Calculated properties

KScHf2O6 (No. 38); DFT-PBE; calculated band gap Eg 3.41 eV
MnSn2 (No. 140); DFT-PBEsol; volume 18.8 Å^3/atom [experiment: volume = 19.94 Å³/atom (157 K, diffraction)]
Hf2WVO8 (No. 65); DFT-r2SCAN; volume 11.9 Å^3/atom
B20-type MnGe; DFT-r2SCAN; spin polarization near the Fermi level -15.86 %; maximum local spin moment 2.521 Bohr magnetons [experiment: ordered moment = 1.83 μB (B20 cubic, for Mn, 10 K, neutron powder diffraction)]
PbSrTi2O6 (No. 99), [110] axis strained by +3%, remaining dimensions unchanged; DFT-PBEsol (remark: doubtful); direction-averaged hole mass mh (harmonic mean) 1.528 m_e
ordered Mg0.5Cd0.5SnO3 (No. 146), +0.75% (11-20) biaxial strain; SevenNet-l3i5+D3(BJ) (machine-learned potential); volume 12.4 Å^3/atom
B3As2Sb (Cm); PET-MAD-S 1.6 (machine-learned potential); relative energy vs. Imm2 ordering 9.734 meV/atom
cubic AlP; GW (G₀W₀@PBEsol); calculated direct band gap 4.140 eV [experiment: smallest direct gap = 3.62 eV (zincblende, 298 K)]